Computed values

Cu2SiTe2Se [Cmc21], point defect N_i; a hydrogen-like model (on r²SCAN's band mass) (remark: a hydrogen-like estimate); defect's acceptor level, above the valence-band top 0.04 eV
orthorhombic YFeO3; r2SCAN meta-GGA; volume 11.2 Å³/atom; vs expt.: volume 11.19 Å³/atom (diffraction)